DFT results

## C, two-dimensional structure, biaxial strain ε∥ = -1.6%
SCAN results
theoretical bandgap: 0.00 eV

## rhombohedral BiSb3Se3Te3 (R3m, rhombohedral), under biaxial strain of -2.25% in the (001) plane
HSEsol results
theoretical lowest direct band-gap energy E_dir: 0.298 eV

## Mo2Se3Te (Imm2)
PBE+D3(BJ) results
largest Se–ligand distance in the first coordination shell: 2.541 Å

## HfTi2Ni3Sn3 (Imm2), +0.8% uniaxial strain along [001]
GGA-PBE results
harmonic mean of the directional hole effective masses: 0.813 m_e
E_strain: 0.615 meV per atom
stress along the uniaxial loading direction (positive for tension): 1.463 GPa

## tetragonal HgInGaTe4 (I-4, tetragonal), under biaxial strain of +1.5% in the (001) plane
r²SCAN results
me*: 0.12 m_e

## Cu4Mn (R-3m), at 4.5 GPa
GGA-PBE results
total magnetic moment per atom: 0.50 μB per atom

## tetragonal ordered Hf0.5Zr0.5O2 (I-4m2, tetragonal)
DFT-LDA results
theoretical bandgap: 4.02 eV

## trigonal W2Mo (P-3m1, trigonal)
PET-MAD-S 1.6 (machine-learned potential) results
V/N: 15.9 Å³ per atom

## trigonal Li2SnF6 (P-31m, trigonal)
r²SCAN results
bulk modulus B0: 66 GPa

## orthorhombic BN (Fmm2, orthorhombic), under uniaxial strain of -1.2% in the [100] direction
HSE results
theoretical lowest direct band-gap energy E_dir: 5.949 eV
experiment: BN (hexagonal (h-BN), P63/mmc): smallest direct gap 6.4 eV (film, 300 K, photocurrent spectroscopy)

## tetragonal PdPtGeSi (P4mm, tetragonal)
GGA-PBEsol results
V/N: 14.9 Å³ per atom

## PtGeSeTe (R3m)
GGA-PBE results
V/N: 22.1 Å³ per atom

## Li4CuCoO4 (P2/m), -0.5% biaxial strain in the (001) plane
GGA-PBE results
maximum local spin moment: 0.970 μ_B
E_strain: 0.462 meV per atom
⟨σ∥⟩ (tension positive): -1.179 GPa

## tetragonal Sc2AlN3 (I4/mmm, tetragonal)
GGA-PBEsol results
bulk modulus B0: 217 GPa

## orthorhombic Ag4Cu3In3 (Amm2, orthorhombic)
PW91 results
theoretical bandgap: 0.00 eV

## orthorhombic Zn3SSe2 (Cmc2_1, orthorhombic)
r²SCAN results
harmonic mean of the directional hole effective masses: 0.399 m_e